Computed values

r2SCAN run on trigonal RaMg2FeH8 [#164] finished: mean atomic volume = 10.7 Å³ per atom
PBE run on monoclinic LiCr(CN2)2 [#15] finished: mean atomic volume = 10.4 Å³ per atom
r²SCAN+rVV10 run on rhombohedral LaBN2 [#167] finished: mean atomic volume = 12.9 Å³ per atom [measured: LaBN2 (P-1): volume = 12.64 Å³/atom (diffraction)]
PBE run on tetragonal Eu2OsIr3Si4 [#115] finished: mean atomic volume = 17.3 Å³ per atom
r2SCAN run on orthorhombic CsLaCdTe3 [#63] finished: mean atomic volume = 41.0 Å³ per atom [measured: volume = 39.28 Å³/atom (293 K, diffraction)]
r2SCAN run on rhombohedral K4Ta3NbO12 [#166] finished: mean atomic volume = 14.8 Å³ per atom
HSE06 run on Ti2GeO6 [C2/m] finished: mean atomic volume = 10.5 Å³ per atom
r2SCAN run on ScHf2NbAu2 [P4/mmm] finished: mean atomic volume = 19.6 Å³ per atom
PBE run on PdZn [P213] finished: mean atomic volume = 14.9 Å³ per atom [measured: PdZn (P4/mmm): volume = 14.06 Å³/atom (diffraction)]
r2SCAN run on hexagonal La8I7 [#187], spin-restricted finished: mean atomic volume = 35.2 Å³ per atom
r2SCAN run on tetragonal LaFeNiAs2 [#119] finished: mean atomic volume = 18.2 Å³ per atom
r²SCAN+rVV10 run on trigonal LiAlZr2S6 [#162] finished: mean atomic volume = 20.8 Å³ per atom
r²SCAN+U run on Ni2O3 [C2/m] finished: mean atomic volume = 9.6 Å³ per atom
r2SCAN run on Mg3WN4 [Cmcm] finished: mean atomic volume = 13.4 Å³ per atom
r²SCAN+rVV10 run on Ba2Cd3Al [P63/mmc] finished: mean atomic volume = 28.3 Å³ per atom
PBE run on orthorhombic Rb2CdO2 [#60] finished: mean atomic volume = 22.2 Å³ per atom